Calculated properties

According to MACE-MPA-0 (machine-learned potential), alpha-cristobalite SiO2 (P41212) has an elastic stiffness c44 of 71.30 GPa. Experiment gives SiO2 (P41212) a C44 of 67.2 GPa (Brillouin scattering).